a learned potential, on a structure that the potential relaxed and DFT didn't run on Be2B2O5 (I-42m, no. 121) finished: MLIP-relaxed volume (no DFT relaxation) = 9.65 Å3/atom, energy of formation ΔEf from a machine-learned interatomic potential at the geometry optimized with that potential rather than DFT = -2.791 eV atom⁻¹, MLP-predicted formation energy with respect to competing phases for a structure relaxed by the MLP only, without DFT = 111 meV per atom
a learned potential, on a structure that the potential relaxed and DFT didn't run on VRuBiAg3O8 (P1, no. 1) finished: MLIP-relaxed volume (no DFT relaxation) = 13.88 Å3/atom, energy of formation ΔEf from a machine-learned interatomic potential at the geometry optimized with that potential rather than DFT = -1.038 eV atom⁻¹, MLP-predicted formation energy with respect to competing phases for a structure relaxed by the MLP only, without DFT = 80 meV per atom
a learned potential, on a structure that the potential relaxed and DFT didn't run on AlCo2Si (P63/mmc, no. 194) finished: MLIP-relaxed volume (no DFT relaxation) = 12.00 Å3/atom, energy of formation ΔEf from a machine-learned interatomic potential at the geometry optimized with that potential rather than DFT = -0.400 eV atom⁻¹, MLP-predicted formation energy with respect to competing phases for a structure relaxed by the MLP only, without DFT = 178 meV per atom
a learned potential, on a structure that the potential relaxed and DFT didn't run on sodium orthogermanate (Na4GeO4) (P-1, no. 2) finished: MLIP-relaxed volume (no DFT relaxation) = 13.35 Å3/atom, energy of formation ΔEf from a machine-learned interatomic potential at the geometry optimized with that potential rather than DFT = -1.979 eV atom⁻¹, MLP-predicted formation energy with respect to competing phases for a structure relaxed by the MLP only, without DFT = -123 meV per atom
a learned potential, on a structure that the potential relaxed and DFT didn't run on BeCuS2 (I-42d, no. 122) finished: MLIP-relaxed volume (no DFT relaxation) = 15.72 Å3/atom, energy of formation ΔEf from a machine-learned interatomic potential at the geometry optimized with that potential rather than DFT = -0.652 eV atom⁻¹, MLP-predicted formation energy with respect to competing phases for a structure relaxed by the MLP only, without DFT = 133 meV per atom
a learned potential, on a structure that the potential relaxed and DFT didn't run on ReNiK2O6 (C2/c, no. 15) finished: MLIP-relaxed volume (no DFT relaxation) = 18.91 Å3/atom, energy of formation ΔEf from a machine-learned interatomic potential at the geometry optimized with that potential rather than DFT = -1.626 eV atom⁻¹, MLP-predicted formation energy with respect to competing phases for a structure relaxed by the MLP only, without DFT = 98 meV per atom
a learned potential, on a structure that the potential relaxed and DFT didn't run on Li8Sb2O9 (P-1, no. 2) finished: MLIP-relaxed volume (no DFT relaxation) = 9.60 Å3/atom, energy of formation ΔEf from a machine-learned interatomic potential at the geometry optimized with that potential rather than DFT = -2.041 eV atom⁻¹, MLP-predicted formation energy with respect to competing phases for a structure relaxed by the MLP only, without DFT = 93 meV per atom
a learned potential, on a structure that the potential relaxed and DFT didn't run on Li4SbO5 (P-1, no. 2) finished: MLIP-relaxed volume (no DFT relaxation) = 9.81 Å3/atom, energy of formation ΔEf from a machine-learned interatomic potential at the geometry optimized with that potential rather than DFT = -1.969 eV atom⁻¹, MLP-predicted formation energy with respect to competing phases for a structure relaxed by the MLP only, without DFT = 62 meV per atom
a learned potential, on a structure that the potential relaxed and DFT didn't run on ordered Rb0.5Na2.5O2 (P4/nmm, no. 129) finished: MLIP-relaxed volume (no DFT relaxation) = 14.97 Å3/atom, energy of formation ΔEf from a machine-learned interatomic potential at the geometry optimized with that potential rather than DFT = -1.309 eV atom⁻¹, MLP-predicted formation energy with respect to competing phases for a structure relaxed by the MLP only, without DFT = 39 meV per atom
a learned potential, on a structure that the potential relaxed and DFT didn't run on CuAgS2 (I-42d, no. 122) finished: MLIP-relaxed volume (no DFT relaxation) = 19.39 Å3/atom, energy of formation ΔEf from a machine-learned interatomic potential at the geometry optimized with that potential rather than DFT = 0.060 eV atom⁻¹, MLP-predicted formation energy with respect to competing phases for a structure relaxed by the MLP only, without DFT = 215 meV per atom
a learned potential, on a structure that the potential relaxed and DFT didn't run on AlLi3SiO5 (C2/m, no. 12) finished: MLIP-relaxed volume (no DFT relaxation) = 7.61 Å3/atom, energy of formation ΔEf from a machine-learned interatomic potential at the geometry optimized with that potential rather than DFT = -2.910 eV atom⁻¹, MLP-predicted formation energy with respect to competing phases for a structure relaxed by the MLP only, without DFT = 73 meV per atom; vs measured: AlLi3SiO5 (Pna21): volume = 9.91 Å³/atom (296 K, diffraction)
a learned potential, on a structure that the potential relaxed and DFT didn't run on Ni15Co8Zr6 (Fm-3m, no. 225) finished: MLIP-relaxed volume (no DFT relaxation) = 12.78 Å3/atom, energy of formation ΔEf from a machine-learned interatomic potential at the geometry optimized with that potential rather than DFT = -0.283 eV atom⁻¹, MLP-predicted formation energy with respect to competing phases for a structure relaxed by the MLP only, without DFT = 77 meV per atom
a learned potential, on a structure that the potential relaxed and DFT didn't run on V5Al3Co2Li2O20 (Cmcm, no. 63) finished: MLIP-relaxed volume (no DFT relaxation) = 10.83 Å3/atom, energy of formation ΔEf from a machine-learned interatomic potential at the geometry optimized with that potential rather than DFT = -2.502 eV atom⁻¹, MLP-predicted formation energy with respect to competing phases for a structure relaxed by the MLP only, without DFT = 38 meV per atom
a learned potential, on a structure that the potential relaxed and DFT didn't run on LaTlC4N4 (P4/nbm, no. 125) finished: MLIP-relaxed volume (no DFT relaxation) = 17.85 Å3/atom, energy of formation ΔEf from a machine-learned interatomic potential at the geometry optimized with that potential rather than DFT = 0.012 eV atom⁻¹, MLP-predicted formation energy with respect to competing phases for a structure relaxed by the MLP only, without DFT = 462 meV per atom
a learned potential, on a structure that the potential relaxed and DFT didn't run on HgAuTeI (Pmma) finished: MLIP-relaxed volume (no DFT relaxation) = 31.40 Å3/atom, energy of formation ΔEf from a machine-learned interatomic potential at the geometry optimized with that potential rather than DFT = -0.090 eV atom⁻¹, MLP-predicted formation energy with respect to competing phases for a structure relaxed by the MLP only, without DFT = 119 meV per atom
a learned potential, on a structure that the potential relaxed and DFT didn't run on Na7Ge3SbO12 (P2, no. 3) finished: MLIP-relaxed volume (no DFT relaxation) = 10.80 Å3/atom, energy of formation ΔEf from a machine-learned interatomic potential at the geometry optimized with that potential rather than DFT = -1.948 eV atom⁻¹, MLP-predicted formation energy with respect to competing phases for a structure relaxed by the MLP only, without DFT = 84 meV per atom